Simulation summary

* Zn6NPBi2 [Fm-3m, no. 225]: vdW-DF2 calculated band gap 0.00 eV
* BeCd3TeS3 [Amm2]: PET-OMAD-S+D3(BJ) (machine-learned potential) volume 23.1 Å³ per atom
* Ru6Al5Ge (ruthenium aluminum germanide) [Cmmm, no. 65]: PET-MAD-S 1.6 (machine-learned potential) lowest optical phonon at the zone centre (negative if imaginary) 131.1 cm⁻¹
* wurtzite gallium monophosphide [P6_3mc, no. 186]: HSE06 lattice constant a 3.848 Å, lattice constant c 6.340 Å, density 4.113 g/cm³, mean distance to the nearest neighbour 2.361 Å, shortest distance from P to its first shell of neighbours 2.361 Å, longest distance from P to its first shell of neighbours 2.372 Å [measured: GaP (P63mc): a = 3.839, c = 6.34 Å (nanostructure, powder X-ray diffraction); GaP (zincblende, F-43m): density = 4.13 g/cm³ (300 K)]
* Ta-Pt-Pb compound TaPt6Pb [P4/mmm, no. 123]: PBEsol lowest optical phonon at the zone centre (negative if imaginary) 39.42 cm⁻¹
* Ac2CrAlO6 (actinium chromium aluminum oxide) [P4/mmm, no. 123]: r2SCAN (remark: not the ground state) elastic constant C33 360.4 GPa, elastic constant C44 136.1 GPa, largest spin moment on one atom 2.487 μB, Poisson's ratio (Hill average) 0.234, longitudinal speed of sound in a polycrystal 6.491 km/s, transverse speed of sound in a polycrystal 3.823 km/s
* Ta2SnS6 [P-1]: rVV10 volume 23.4 Å³ per atom
* Lu2Cu2SrPbS6 [Amm2, no. 38], +0.75% [100] uniaxial strain: HSE06 volume 21.3 Å³ per atom
* ordered GaP0.2Sb0.8 [I-4, no. 82], at 3 GPa: PBEsol volume 25.3 Å³ per atom
* V-Cu compound VCu [P4/mmm, no. 123]: WC density of states within about 0.2 eV of the Fermi level 1.098 states/eV per atom, mean Fermi velocity 4.028 10⁵ m/s
* PbGe3SSe3 [Cm], -0.75% uniaxial strain along [010]: r2SCAN volume 24.8 Å³ per atom
* GdTlS2 (gadolinium thallium sulfide) [R-3m, no. 166]: MACE-MPA-0 (machine-learned potential) shear modulus (Hill average) 22.44 GPa, Young's modulus (Hill average) 56.70 GPa, elastic constant C11 75.45 GPa, elastic constant C12 20.29 GPa, elastic constant C13 24.38 GPa, elastic constant C33 70.33 GPa
* HfWO5 (hafnium tungsten oxide) [C2/m, no. 12], +1% strain along the [001] axis, no transverse cell relaxation: r2SCAN (remark: doubtful) mean electron mass 1.32 electron masses
* Ir-Co-Ga compound IrCoGa2 [P4/mmm, no. 123]: WC net moment 0.07 μB per atom
* Co-Au-Sn compound CoAu3Sn4 [P-3m1, no. 164]: r2SCAN energy of formation -0.08 eV per atom
* Nd-Zn-In compound NdZnIn3 [I4mm, no. 107]: mBEEF net moment 0.71 μB per atom
* cesium trichlorocobaltate(II) [P6_3/mmc, no. 194]: LDA density of states within about 0.2 eV of the Fermi level 0.960 states/eV per atom, spin polarisation near the Fermi level -99.87 %, largest spin moment on one atom 2.413 μB [measured: ordered moment = 3.11 μB (for Co, extrapolated to 0 K, by neutron diffraction, on a single crystal)]
* Ni-Sn compound Ni7Sn [Fm-3m, no. 225]: PBEsol volume 11.5 Å³ per atom
* Pb2LaTaO6 (lead lanthanum tantalum oxide) [R-3, no. 148]: SevenNet-l3i5 (machine-learned potential) volume 15.9 Å³ per atom
* Sb [C2/m]: rVV10 calculated band gap 0.00 eV [measured: Sb (amorphous): band gap = 0.1 eV]
* In-Sc-Pt-Ga compound InScPt2Ga2 [P-3m1, no. 164], at 2.5 GPa: PBEsol density of states within about 0.2 eV of the Fermi level 0.440 states/eV per atom
* C6H14P4O4Te2 [P-1]: r²SCAN+D3(BJ) mean electron mass 0.89 electron masses
* TaZrSe2 (tantalum zirconium selenide) [P6_3/mmc, no. 194]: BEEF-vdW energy of formation -0.46 eV per atom
* CaCoC (calcium cobalt carbide) [P4/nmm, no. 129]: PET-OMat-S (machine-learned potential) elastic constant C44 28.32 GPa, Poisson's ratio (Hill average) 0.213, longitudinal speed of sound in a polycrystal 5.886 km/s, transverse speed of sound in a polycrystal 3.555 km/s, elastic Debye temperature 466.8 K
* ordered NaSn1.5Ge0.5Te3 [C2/m, no. 12]: PET-OMAD-S (machine-learned potential) energy of formation -0.37 eV per atom
* Nb-Fe-Ni compound Nb2Fe3Ni [R-3m, no. 166], ferromagnetic alignment: WC density of states within about 0.2 eV of the Fermi level 0.984 states/eV per atom, spin polarisation near the Fermi level 21.09 %, largest spin moment on one atom 1.187 μB
* C14H24N2NiO15P4 [C2/c, no. 15]: r²SCAN+rVV10 lowest optical phonon at the zone centre (negative if imaginary) 46.98 cm⁻¹
* La-Cu-Zn-Sn compound La2Cu3ZnSn4 [P-4m2, no. 115]: PBEsol density of states within about 0.2 eV of the Fermi level 0.291 states/eV per atom
* HfZrVS6 (hafnium zirconium vanadium sulfide) [P3m1, no. 156], +4.5% shear deformation between [11-20] and [1-100]: MACE-MPA-0+D3(BJ) (machine-learned potential) energy relative to the unstrained cell 5.507 meV/atom, shear stress 2.324 GPa
* AlGeTe3 [P-31m]: rev-vdW-DF2 energy of formation -0.23 eV per atom
* Ti2SnPtS8 [P2/m], +1% biaxial strain in the (001) plane, other dimensions held: r²SCAN+D3(BJ) (remark: doubtful: the gap is so narrow that the bands may be crossed or inverted) calculated smallest direct gap 0.657 eV
* NbSn2S2Se4 [P3m1, no. 156]: r²SCAN+rVV10 density of states within about 0.2 eV of the Fermi level 0.544 states/eV per atom